Simulation summary

When EuCuSeF [No. 129] is calculated with r2SCAN (remark: the magnetic order is undecided), the largest atomic magnetic moment is 6.73 μ_B, the saturation magnetization is 1.15 T and the energy by which FM order is favored over the best competing order is 0.0 meV per magnetic atom. When PdTl [No. 47] (treated as non-magnetic) is calculated with r2SCAN, the E_f is 0.05 eV/atom. We ran r2SCAN on Y4Rh4Si7 [No. 63] and found that its density is 6.04 g cm⁻³, its E_compound − E_competing phases is 54 meV per atom, its cohesive energy is 5.74 eV/atom and its N(E_F) is 0.36 per eV per atom. We ran r2SCAN on YCoSn [F-43m] and found that its V/N is 22.9 Å^3/atom. When Sr2Ac6O11 [R-3m] is calculated with r2SCAN, the E_compound − E_competing phases is 41 meV per atom. When terbium sesquisulfide [No. 167] is calculated with r2SCAN (remark: 4f levels left out), the calculated electronic band gap is 2.86 eV. We ran r2SCAN on TiAu4ZnGa2 [No. 123] and found that its E_f is -0.23 eV/atom. When hexagonal perovskite rubidium magnesium hydride [No. 194] is calculated with DD-RSH-CAM with spin-orbit coupling, the calculated energy by which the lowest direct gap exceeds the band gap with the DD-RSH-CAM functional is 0.34 eV. When YbNi2H6 [No. 12] is calculated with r2SCAN, the E_f is -0.33 eV/atom. When terbium monotelluride [No. 221] is calculated with PBE (remark: 4f levels left out), the calculated electronic band gap is 0.00 eV. We ran r2SCAN on trirutile-type magnesium bismuthate and found that its calculated smallest direct gap is 0.10 eV. In experiments on it, the optical gap is 1.8 eV (at an unstated temperature, on a degenerate n-type polycrystal). We ran HSE06 on boric oxide [No. 9] and found that its calculated electronic band gap is 8.09 eV. Measurements on B2O3 (α, hexagonal, P3121) find a band gap of 9.0 eV. We ran HSE06 on Li14Si3O13 [No. 5] and found that its calculated electronic band gap is 6.55 eV. When sodium metastannate [No. 12] is calculated with r²SCAN+rVV10, the oxidative stability limit versus sodium is 3.01 V, the lower limit of the electrochemical stability window vs. Na is 0.31 V, the first-step Na extraction capacity is 252 mAh/g, the first-step Na uptake capacity is 252 mAh/g and the span of the voltage stability range referenced to Na is 2.70 V. When NaSiB [No. 194] is calculated with r²SCAN+rVV10, the net magnetization is 0.00 Bohr magnetons per atom. We ran r²SCAN+rVV10 on NiTa4Te4 [No. 72] (remark: the magnetic order is undecided) and found that its largest atomic magnetic moment is 0.24 μ_B, its saturation magnetization is 0.00 T, its abs(P(E_F)) is 0.0 % and its energy by which FM order is favored over the best competing order is -1 meV per magnetic atom. We ran r²SCAN+U on MnWO5 [No. 2] and found that its net magnetization is 0.00 Bohr magnetons per atom. We ran r²SCAN+rVV10 on Gd2CI2 [No. 164] and found that its density is 6.96 g cm⁻³, its E_compound − E_competing phases is 50 meV per atom and its cohesive energy is 4.97 eV/atom. When double perovskite strontium magnesium tungstate [No. 87] is calculated with HSE06, the calculated electronic band gap is 4.48 eV. In experiments on it, the optical gap is 3.6 eV (at room temperature, from the onset of optical absorption). When KMn2Zn2As3 [Pmmm] is calculated with r2SCAN, the largest atomic magnetic moment is 3.97 μ_B, the saturation magnetization is 0.00 T and the energy by which FM order is favored over the best competing order is -245.5 meV per magnetic atom. We ran r2SCAN on RbTaAs2 [No. 166] and found that its net magnetization is 0.00 Bohr magnetons per atom. We ran r2SCAN on TaVW2B6 [No. 38] and found that its shear modulus is 223 GPa and its elastic modulus is 546 GPa. When LiCaN [No. 62] is calculated with PBE, the density is 2.35 g cm⁻³, the E_compound − E_competing phases is -30 meV per atom and the cohesive energy is 3.58 eV/atom. When Cs2SnO2F2 [No. 139] is calculated with r²SCAN+rVV10, the density is 5.90 g cm⁻³ and the cohesive energy is 4.19 eV/atom.